Simulation summary

| compound | space group | case | experimental value | method | volume [Å³/atom] |
|---|---|---|---|---|---|
| orthorhombic-II ZrO$_{2}$ | - | - | ZrO2 (P21/c): volume = 11.88 Å³/atom (diffraction) | MACE-MPA-0 (machine-learned potential) | 11 |
| ScInAl$_{2}$N$_{4}$ | C2/m | +1% biaxial strain in the (001) plane | - | r2SCAN | 10 |
| BaIr$_{2}$As$_{2}$ | I4/mmm | - | - | rev-vdW-DF2 | 21 |
| La$_{3}$FeBi | R3m | +1% biaxial strain in the (0001) plane | - | HSE12s+SOC | 30 |